Calculations on Mo$_{2}$W$_{2}$ZrHf in Imm2, No. 44 (under 6 GPa pressure) with DFT (r2SCAN) yield a lattice constant a of 5.298 Å, a lattice constant b of 5.347 Å, a lattice constant c of 7.526 Å, a density of 12.92 g/cm³, a mean distance to the nearest neighbour of 2.807 Å and a shortest distance from W to its first shell of neighbours of 2.661 Å.
With PET-OMat-S (machine-learned potential), we obtain for GaIn$_{7}$PSb$_{7}$ in Cm, No. 8 (remark: without LO-TO splitting) a highest zone-center phonon of 295 cm-1.
With MACE-MPA-0 (machine-learned potential), we obtain for antifluorite Rb$_{2}$S a lowest optical phonon at the zone centre (negative if imaginary) of 76.18 cm⁻¹.
Calculations on PbSi$_{4}$Ge$_{5}$ in I$\bar{4}$m2, No. 119 (+2% equibiaxial strain in (001)) with PBEsol+SOC yield a density of states within about 0.2 eV of the Fermi level of 0.062 states/eV per atom.
With DFT-PBE, we obtain for zincblende CuCl in F$\bar{4}$3m, No. 216 (remark: without LO-TO splitting) a highest zone-center phonon of 133 cm-1. In experiments on it, the highest zone-centre phonon is 166 cm⁻¹ (4.2 K, inelastic neutron scattering).
Calculations on V$_{2}$H in I4$_{1}$/amd, No. 141 with DFT-PBE yield a calculated band gap of 0.00 eV. In experiments on VH0.5 (alloy), the band gap is 0 eV (a metal, no gap).
With DFT-PBEsol, we obtain for beta-quartz SiO$_{2}$ (uniaxial strain ∥ [1$\bar{1}$00]: -1.5%) a calculated band gap of 5.52 eV. Experiment gives unstrained SiO2 (phase not stated) a band gap of 9.0 eV (300 K).
Calculations on delafossite AlAgO$_{2}$ in R$\bar{3}$m, No. 166 with PBE+D3(BJ) yield a mean electronic relative permittivity of 5.887 and a long-wavelength refractive index (mean over directions) of 2.426.
With PET-OMAD-S (machine-learned potential), we obtain for ordered InSb$_{0.5}$As$_{0.5}$ in R3m, No. 160 a volume of 31.4 Å³/atom.
With DFT-PBE, we obtain for Cs2PbPBr in Cmmm a formation energy of -0.60 eV/atom.
With DFT-PBEsol, we obtain for Ta3SnS6 in P63/mcm (-2% biaxial strain in the (11-20) plane) a density of states within about 0.4 eV of the Fermi level of 0.257 states/eV per atom, an energy relative to the unstrained cell of 8.620 meV/atom and a mean in-plane stress, positive in tension of -3.333 GPa.
Calculations on Al$_{2}$InAs$_{3}$ in I$\bar{4}$m2, No. 119 with PBEsol+D3(BJ) yield a calculated smallest direct gap of 1.143 eV.
With revPBE, we obtain for a 2D sheet of WSSe a calculated band gap of 1.84 eV.
With PBE+D3(BJ), we obtain for TiCl$_{4}$ in P2/c, No. 13 (in the HfCl$_{4}$ lattice) (remark: doubtful) an electron effective mass of 6.38 m_e.
With DFT-PBEsol, we obtain for Cu$_{2}$O in Pn$\bar{3}$m, No. 224 (+4.5% equibiaxial strain in (001)) (remark: without LO-TO splitting) a highest zone-center phonon of 661 cm-1. In the lab, unstrained Cu2O (Pn-3m) shows a highest zone-centre phonon of 79 meV (Γ4- (Γ15-) mode).
With DFT-PBEsol, we obtain for NbBiLi$_{2}$O$_{6}$ in R3, No. 146 (uniaxial strain ∥ [0001]: +1%) a lattice constant a of 5.206 Å, a lattice constant c of 14.15 Å, a density of 6.177 g/cm³, a mean distance to the nearest neighbour of 1.970 Å, a shortest distance from O to its first shell of neighbours of 1.928 Å and a longest distance from O to its first shell of neighbours of 2.354 Å.
With PET-OMAD-S (machine-learned potential), we obtain for In2GaAlN4 in P3m1 (P3m1 order with 10% unlike pairs) a volume of 13.2 Å³/atom.
With DFT-PBE, we obtain for RuIr2Co in C2/m (+0.8% biaxial strain in the (001) plane) a volume of 13.6 Å³/atom.
With PET-MAD-S 1.6 (machine-learned potential), we obtain for Zr$_{3}$WSi$_{4}$ in Pm, No. 6 a volume of 16.5 Å³/atom.
Calculations on SnZrSr$_{2}$O$_{6}$ in I4/m, No. 87 (uniaxial strain ∥ [001]: +1.6%) with MACE-MPA-0 (machine-learned potential) yield a volume of 14.1 Å³/atom.
With DFT-PBE, we obtain for argutite (GeO$_{2}$) (+2.4% equibiaxial strain in (001)) (remark: without LO-TO splitting) a highest zone-center phonon of 749 cm-1. Experiment gives unstrained GeO2 (rutile, P42/mnm) a highest zone-centre phonon of 870 cm⁻¹ (single crystal, B2g, Raman).
Calculations on Sc$_{2}$Sb$_{2}$S$_{3}$Te$_{3}$ in Cm, No. 8 with PET-OMat-S (machine-learned potential) yield a volume of 29.7 Å³/atom.
With DFT-PBE, we obtain for ZnCu$_{7}$ in P2/m, No. 10 (-0.8% equibiaxial strain in (001)) a calculated band gap of 0.00 eV.
Calculations on TiSi$_{2}$O$_{6}$ in C222, No. 21 with DFT-PBEsol (remark: doubtful) yield an electron effective mass of 3.21 m_e.
Calculations on CoFeMn in P3m1, No. 156 with DFT-PBEsol yield a volume of 10.1 Å³/atom.
With DFT-PBEsol, we obtain for Al$_{2}$GaSc$_{2}$N$_{5}$ in R3m, No. 160 a hole mass (harmonic mean over directions) of 0.718 m_e.
Calculations on body-centered cubic Mo with DFT-PBEsol yield an elastic constant C44 of 107.3 GPa, a Poisson's ratio (Hill average) of 0.305, a longitudinal speed of sound in a polycrystal of 6.585 km/s, a transverse speed of sound in a polycrystal of 3.490 km/s and an elastic Debye temperature of 467.4 K. Experimentally, it has a C44 of 106.8 GPa (single crystal, 300 K, adiabatic), a Poisson's ratio of 0.32, a longitudinal speed of sound of 6.25 km/s (polycrystal, 295 K), a transverse speed of sound of 3.4 km/s (293 K) and a Debye temperature of 380 K (bcc, mean value).
Calculations on alpha-Ga$_{2}$O$_{3}$ (+1% equibiaxial strain in (0001)) with HSE06@PBE yield a calculated band gap of 3.78 eV. As measured, unstrained Ga2O3 (α, corundum, R-3c) has a band gap of 5.1 eV.
Calculations on PdRb$_{2}$C$_{2}$ in P$\bar{3}$m1, No. 164 with GW (G0W0@PBE) yield a calculated band gap of 2.12 eV. As measured, it has an optical gap of 2.77 eV (at the absorption edge's inflection point, at an unstated temperature, by diffuse reflectance, on a powder).
With PBE+D3(BJ), we obtain for TiSSe in P3m1 a density of 4.576 g/cm³, a mean distance to the nearest neighbour of 2.467 Å, a lattice constant a of 3.414 Å, a lattice constant c of 17.13 Å and a mean distance from the Ti site to its 6 nearest neighbours of 2.476 Å.
Calculations on RhCo in R-3m with DFT-PBEsol yield a magnetic moment of 1.12 μB/atom.
Calculations on alpha-MnS in Fm$\bar{3}$m, No. 225 with DFT (LDA) (remark: not the ground state) yield a magnetic moment of 1.73 μB/atom.